Calculated properties

DD-r2SCANH with spin-orbit coupling run on skutterudite Sn3Ir2Se3 [R-3] finished: theoretical band gap = 1.1 eV
DFT-r2SCAN run on RbTcO3 [Pm-3m] finished: theoretical band gap = 0.0 eV
vdW-DF3-opt2 run on Mg2PtTe2I4 [P-3m1] finished: theoretical band gap = 0.7 eV
DD-r2SCANH with spin-orbit coupling run on CaSbSe2I [C2/m] finished: theoretical band gap = 1.9 eV
DD-r2SCANH run on orthorhombic Ca2Si [Pnma] finished: theoretical band gap = 0.8 eV [measured: band gap = 0.9 eV (298 K)]
DFT-r2SCAN run on YbAg8 [I4/mmm] finished: theoretical band gap = 0.0 eV
DD-RSH-CAM with spin-orbit coupling run on AgZn2InSe4 [I-42m] finished: theoretical band gap = 1.9 eV
DD-r2SCANH with spin-orbit coupling run on RbZnP [P4/nmm] finished: theoretical band gap = 1.1 eV
DFT-r2SCAN run on NiHfS2 [P3m1] finished: theoretical band gap = 0.1 eV
DFT-HSE06 run on rocksalt YbS [Fm-3m] finished: theoretical band gap = 0.6 eV [measured: band gap = 1.3 eV]
DFT-HSE06 run on Hf2N2Se [P63/mmc] finished: theoretical band gap = 1.5 eV
DFT-HSE06 run on CsSnI3 [Cmmm] finished: theoretical band gap = 1.6 eV
DD-r2SCANH with spin-orbit coupling run on NaLiZnSe2 [I-4m2] finished: theoretical band gap = 3.0 eV
DFT-HSE06 run on LiAlH4 [I-4] finished: theoretical band gap = 6.4 eV
DFT-r2SCAN run on TlI [Cmcm] finished: theoretical band gap = 2.5 eV [measured: band gap = 2.87 eV (single crystal, 2 K, polarised reflectance)]
DFT-r2SCAN run on Ra2TiSnO6 [Fm-3m] finished: theoretical band gap = 3.1 eV
DFT-HSE06 run on TlBa2BiS4 [Cmmm] finished: theoretical band gap = 1.5 eV
DFT-r2SCAN run on ThIr2 [I-42d] finished: theoretical band gap = 0.0 eV [measured: ThIr2 (Fd-3m): band gap = 0 eV (a metal, no gap)]
DFT-HSE06 run on HfOF2 [R-3m] finished: theoretical band gap = 4.9 eV
DD-r2SCANH with spin-orbit coupling run on NbS2Br2 [C2/m] finished: theoretical band gap = 2.9 eV
DFT-r2SCAN run on LiIrSn [Cmcm] finished: theoretical band gap = 0.0 eV
r2SCAN+rVV10 run on Cs2MnSnCl6 [P4/mbm] finished: theoretical band gap = 1.8 eV
DFT-HSE06 run on DyGaO3 [P63cm] (remark: 4f levels left out) finished: theoretical band gap = 4.7 eV
DFT-HSE06 run on bütschliite K2Ca(CO3)2 finished: theoretical band gap = 6.3 eV